DFT results

1. monoclinic Cd$_7$MgS$_4$Te$_2$Se$_2$ (Pm, monoclinic): DFT (PBEsol) volume 28 Å³ per atom
2. monoclinic Sn$_2$Hf$_2$S$_3$Se$_5$ (Cm, monoclinic): PBE+D3(BJ) volume 24 Å³ per atom
3. orthorhombic Pd$_5$PtSi$_3$ (Amm2, orthorhombic): DFT (PBEsol) volume 14 Å³ per atom
4. B2 TiZn (Pm-3m): MACE-MPA-0 (machine-learned potential) volume 15 Å³ per atom
5. trigonal GaAgSeTe (P3m1, trigonal): PET-OMAD-S (machine-learned potential) volume 22 Å³ per atom
6. Ba3SrO2I4 (Cm): DFT (PBE) volume 37 Å³ per atom
7. In3NPAs (Imm2): DFT (PBEsol) volume 22 Å³ per atom
8. orthorhombic TaTlS$_3$ (Pnma, orthorhombic): DFT (PBEsol) volume 22 Å³ per atom [expt.: volume = 22.97 Å³/atom (diffraction)]
9. ZrTe5 (Cmcm): PBE+D3(BJ) volume 32 Å³ per atom
10. trigonal Zn$_3$S$_2$Se (P3m1, trigonal): PET-OMat-S (machine-learned potential) volume 21 Å³ per atom
11. B2 CoFe: optB88-vdW volume 12 Å³ per atom [expt.: volume = 11.66 Å³/atom (diffraction)]
12. monoclinic zirconium titanate (C2/m, monoclinic): rigid-ion Morse (force field) volume 13 Å³ per atom
13. W3MoSi8 (Immm): PET-MAD-S 1.6 (machine-learned potential) volume 13 Å³ per atom
14. Ni3In2Sb2 (C2/m): DFT (PBEsol) volume 18 Å³ per atom
15. H-phase AlTi$_2$N: DFT (PBEsol) volume 13 Å³ per atom
16. WP2 (Cmc21): BLYP volume 16 Å³ per atom [expt.: volume = 14.64 Å³/atom (diffraction)]
17. δ-titanium nitride: DFT-LDA volume 9 Å³ per atom [expt.: volume = 9.51 Å³/atom (diffraction)]
18. WC-type tungsten mononitride: DFT-LDA volume 10 Å³ per atom [expt.: volume = 10.23 Å³/atom (diffraction)]
19. Cs4BiNbBr3Cl9 (Cm): DFT (PBE) volume 39 Å³ per atom
20. trigonal Mo$_2$Nb$_3$Ta (P$\bar{3}$m1, trigonal): DFT (PBEsol) volume 17 Å³ per atom
21. CoSbO4 (Imma): PET-MAD-S 1.6 (machine-learned potential) volume 12 Å³ per atom
22. hexagonal PbCdMg$_{10}$ (P$\bar{6}$2m, hexagonal): DFT (PBEsol) volume 23 Å³ per atom
23. InGa2Al3P6 (Cm): GFN1-xTB (tight binding) volume 22 Å³ per atom
24. monoclinic HgCd$_5$S$_3$Te$_2$Se (Pm, monoclinic): DFT (PBE) volume 30 Å³ per atom